Simulation summary

| crystal | symmetry | system | experiment | theory | remark | result |
|---|---|---|---|---|---|---|
| tetragonal SrRuRhP2 | I-4m2, #119 | - | - | PBEsol | - | cell volume per atom 17.9 Å3/atom |
| orthorhombic BaAgInSn2 | Imm2, #44 | - | - | optB88-vdW | - | electronic density of states near the Fermi level (within about 0.2 eV) 0.361 states/eV per atom |
| hexagonal Ti3Mo3Ge2Si | P-62m, #189 | ε_[0001] = -1%, uniaxial | - | LDA | - | electronic density of states near the Fermi level (within about 0.2 eV) 0.815 states/eV per atom |
| tetragonal CsRbInGaO4 | I-4, #82 | under an applied pressure of 6 GPa | - | PBEsol | - | softest optical mode frequency at q = 0 (negative if unstable) 83.44 1/cm; ⟨ε∞⟩ 3.782; direction-averaged n(0) 1.945; ne − no -0.060 |
| cubic WMoNiAl | F-43m, #216 | fixed TaMoNiAl cell | - | HSE06 | - | magnetic moment per atom 0.25 μB per atom |
| monoclinic Ca2Cu4SeS3 | Cm, #8 | - | - | PET-MAD-S 1.6 (machine-learned potential) | - | transverse wave speed cT in a polycrystalline solid 2.609 km/s; Debye characteristic temperature from elastic data 333.1 K |
| rhombohedral Cd2Mg2S3Te | R3m, #160 | - | - | r²SCAN | without LO-TO splitting | highest optical phonon frequency at Γ 367 1/cm |
| rhombohedral La2IrAg | R3m, #160 | - | - | PBEsol | - | Voigt–Reuss–Hill shear modulus 19.69 GPa; Hill-averaged Young's modulus 52.92 GPa; C11 80.86 GPa; C12 46.88 GPa; C13 45.30 GPa; C33 73.32 GPa |
| Zr2Si | I4/mcm | +1.6% biaxial strain in the (001) plane | - | AM05 | - | electronic density of states near the Fermi level (within about 0.2 eV) 0.481 states/eV per atom; E(ε) − E(0) 7.803 meV/atom; direction-averaged in-plane stress σip (positive for tension) 4.148 GPa |
| monoclinic NaSr2LaS4 | P2/m, #10 | - | - | LDA | - | electron effective mass 0.46 mₑ |
| CsIn4I5 | I4/m | - | - | HISS+SOC | - | computed Eg (direct) 2.537 eV |
| hexagonal ordered Zr0.5Ti0.5N | P-6m2, #187 | - | - | PBEsol | - | C13 131.9 GPa; C33 585.1 GPa; C44 103.4 GPa; ν_VRH 0.267; longitudinal sound velocity vl (polycrystalline) 8.475 km/s; transverse wave speed cT in a polycrystalline solid 4.778 km/s |
| triclinic Co4Sb3AsS4 | P1, #1 | - | - | PET-OMat-S+D3(BJ) (machine-learned potential) | - | transverse wave speed cT in a polycrystalline solid 3.501 km/s; Debye characteristic temperature from elastic data 462.6 K |
| cubic MgHfIrTl | F-43m, #216 | - | - | r²SCAN | - | cell volume per atom 18.1 Å3/atom |
| NaScSSe | P3m1 | - | - | PET-OMat-S (machine-learned potential) | - | cell volume per atom 24.2 Å3/atom |
| epsilon-indium monoselenide | P-6m2, #187 | ε_[0001] = +2.4%, uniaxial | unstrained InSe (P-6m2): a = 4.005, c = 16.64 Å (X-ray diffraction); unstrained InSe (phase not stated): density = 5.55 g/cm³ | HSE06+D3 | - | length of lattice vector a 4.022 angstrom; c 17.52 angstrom; mass density 5.242 g/cm³; average nearest-neighbor distance ⟨dNN⟩ 2.640 angstrom; d_min(Se–first shell) 2.640 angstrom; distance from selenium to the furthest atom in its first coordination sphere 2.640 angstrom |
| tetragonal ordered K0.5Na1.5O | P-4m2, #115 | - | - | PBEsol | doubtful | hole effective mass (harmonic mean over directions) 4.240 mₑ |
| tetragonal NiAgCu2 | I-4m2, #119 | - | - | EAM (force field) | without LO-TO splitting | highest optical phonon frequency at Γ 236 1/cm |
| rhombohedral Ga7AlAs7Sb | R3m, #160 | - | - | LDA | doubtful: it includes the strain energy of another functional's geometry | E_form -0.31 eV/atom |
| orthorhombic ordered Sc0.5Ga0.5N | Cmmm, #65 | - | - | PBEsol | - | mass density 5.673 g/cm³; average nearest-neighbor distance ⟨dNN⟩ 2.094 angstrom; length of lattice vector a 4.444 angstrom; unit-cell edge length b 12.76 angstrom; c 4.420 angstrom; Ga-site bond length averaged over the 6 nearest neighbours 2.170 angstrom |
| cubic MgCaScIn | F-43m, #216 | - | - | HSE06 | - | electronic density of states near the Fermi level (within about 0.2 eV) 0.463 states/eV per atom; mean Fermi velocity ⟨vF⟩ 4.408 10⁵ m/s; Voigt–Reuss–Hill shear modulus 30.54 GPa; Hill-averaged Young's modulus 75.11 GPa; C11 65.73 GPa; C12 36.57 GPa |
| orthorhombic BaScLiSSe2 | Cmcm, #63 | +2% isotropic strain within the (100) plane | - | r²SCAN | without LO-TO splitting | highest optical phonon frequency at Γ 431 1/cm |
| PbFCl-type SrFBr | - | - | - | PBEsol | - | cell volume per atom 21.3 Å3/atom |
| orthorhombic ordered Ta0.5Nb0.5Au4 | Cmmm, #65 | - | - | SevenNet-0 (machine-learned potential) | doubtful: it relaxed to a cell whose proportions differ from the given one's by over 8% | E_form -0.09 eV/atom |
| rhombohedral ordered Mg0.2Cd0.8S | R3m, #160 | -3.6% isotropic strain within the (11-20) plane | - | PBE0 | - | computed Eg (direct) 2.985 eV; E(ε) − E(0) 18.26 meV/atom; direction-averaged in-plane stress σip (positive for tension) -3.204 GPa |
| monoclinic HfTa2Pt2S10 | C2/m, #12 | +1.5% isotropic strain within the (100) plane | - | r2SCAN+D3(BJ) | - | length of lattice vector a 12.93 angstrom; unit-cell edge length b 3.532 angstrom; c 13.46 angstrom; mass density 6.765 g/cm³; average nearest-neighbor distance ⟨dNN⟩ 2.417 angstrom; d_min(Pt–first shell) 2.380 angstrom |
| tetragonal BaAuIn3 | I4mm, #107 | - | - | PET-MAD-S 1.6 (machine-learned potential) | without LO-TO splitting | highest optical phonon frequency at Γ 153 1/cm |
| KZrPO5 | C2/c | on the lattice of AgZrPO5 | - | r²SCAN | - | average nearest-neighbor distance ⟨dNN⟩ 1.754 angstrom; K-site bond length averaged over the 3 nearest neighbours 2.463 angstrom |
| LiSnAs | P3m1 | - | - | vdW-DF-C09 | - | softest optical mode frequency at q = 0 (negative if unstable) 160.9 1/cm |
| rhombohedral CsAuCl6 | R-3, #148 | - | - | HSE06 | - | computed Eg (direct) 2.394 eV |
| triclinic Mg4SiGe3N8 | P1, #1 | - | - | PBEsol | - | longitudinal sound velocity vl (polycrystalline) 8.225 km/s; transverse wave speed cT in a polycrystalline solid 4.636 km/s; Debye characteristic temperature from elastic data 680.3 K |
| orthorhombic Ta3Pb | Cmcm, #63 | - | - | HSE06 | - | cell volume per atom 19.1 Å3/atom |